Computed values

G0W0 with the Wannier-Mott model (from r2SCAN) run on tetragonal K2ZnTe2 (P-4m2) (remark: with the binding by the Wannier-Mott model) finished: calculated optical band gap (G0W0-BSE) = 2.01 eV, energy of the lowest-lying direct excitonic state at the G₀W₀+BSE level = 2.01 eV; vs observed: K2ZnTe2 (Ibam): band gap = 3.0 eV (powder, optical)